Simulation summary

orthorhombic CsPbBr3 (space group Pnma), (010) surface, 4.7 Å film by HSE06@PBE → calculated smallest direct gap 4.649 eV
TiSi2-type TiGe2, (100) surface plane, 5.1 Å film by DFT-PBE → calculated band gap 0.00 eV; vs experiment: bulk TiGe2 (Fddd): band gap = 0 eV (metallic, no gap)
beta-MoSi2, (0001) surface plane, 6.6 Å film by DFT-r2SCAN → mean distance to the nearest neighbour 2.512 Å, distance between the film's outermost nuclei 4.446 Å, shortest distance between two atoms 2.454 Å
monoclinic ordered In0.4Ga0.6As (space group C2), (100) surface plane, 9.2 Å film by DFT-PBE → electron affinity 3.92 eV
tetragonal YScN2 (space group P4/nmm) by DFT-r2SCAN → hole mass (harmonic mean over directions) 0.371 m_e
rhombohedral CuInSSe (space group R3m), (11-20) surface plane, 8.0 Å film by DFT-HSE06 → calculated smallest direct gap 1.221 eV; vs experiment: bulk CuInSSe (I-42d): band gap = 1.25 eV (powder, diffuse reflectance)
fergusonite YNbO4, (010) surface plane, 5.5 Å film by HSE06@PBE → calculated smallest direct gap 5.948 eV; vs experiment: bulk YNbO4 (monoclinic fergusonite, C2/c): band gap = 4.55 eV (powder, UV-vis diffuse reflectance)
monoclinic SnPtS2Se2 (space group C2/m), sheet, 2 layers by r2SCAN+rVV10+SOC (remark: doubtful) → mean electron effective mass 0.53 m_e
monoclinic ordered Sb2Se1.5Te1.5 (space group Cm) by r2SCAN+D3(BJ) → mean spacing of the layers 10.03 Å
monoclinic ordered Al0.25In0.75P0.5Sb0.5 (space group Cm) by mBJ → hole mass (harmonic mean over directions) 0.169 m_e
orthorhombic Ta2O5 (space group Cmmm), (010) surface plane, 6.6 Å film by DFT-PBE → electron affinity 3.71 eV; vs experiment: Ta2O5 (phase not stated): electron affinity = 3.3 eV
monoclinic Co3Pd2 (space group C2/m) by DFT-PBEsol → formation energy 0.07 eV/atom